Computed values

PBEsol run on beryllium monoxide (BeO) (I4/m, no. 87) finished: average volume per atom = 8.0 A^3/atom; vs experiment: BeO (P63mc): volume = 6.90 Å³/atom (diffraction)
r²SCAN run on CaZrP (P4/nmm) finished: average volume per atom = 22.1 A^3/atom
PBEsol run on ScCdNi4 (F-43m, no. 216), uniaxial strain ε = -1% along [001] finished: average volume per atom = 12.9 A^3/atom
HSE06+D3(BJ) run on ordered ZnCl1.5Br0.5 (Pmm2, no. 25) finished: average volume per atom = 24.8 A^3/atom
PBEsol run on CaCdAl4 (F-43m, no. 216) finished: average volume per atom = 20.1 A^3/atom
PET-OMAD-S (machine-learned potential) run on Ru2PtAl3 (Cmmm, no. 65), pressurized to 3 GPa finished: average volume per atom = 13.2 A^3/atom
HISS run on Ir5Al4Ge (P4/mmm), +1% uniaxial strain along [110] finished: average volume per atom = 13.4 A^3/atom
rev-vdW-DF2 run on β-gallium monosulfide (P63/mmc, no. 194) finished: average volume per atom = 21.6 A^3/atom; vs experiment: volume = 21.57 Å³/atom (diffraction)
rev-vdW-DF2 run on RhSn2 (Fm-3m, no. 225), (001)-plane biaxial strain: -1% finished: average volume per atom = 22.4 A^3/atom; vs experiment: unstrained RhSn2 (I4/mcm): volume = 19.37 Å³/atom (diffraction)
HSE06 run on Zr2Pt2GaSb (I-42d, no. 122), pressurized to 1 GPa finished: average volume per atom = 20.4 A^3/atom
rVV10 run on LiSeS7 (Cm, no. 8) finished: average volume per atom = 21.9 A^3/atom
r²SCAN run on HgZn4S3Se2 (R3m, no. 160) finished: average volume per atom = 22.0 A^3/atom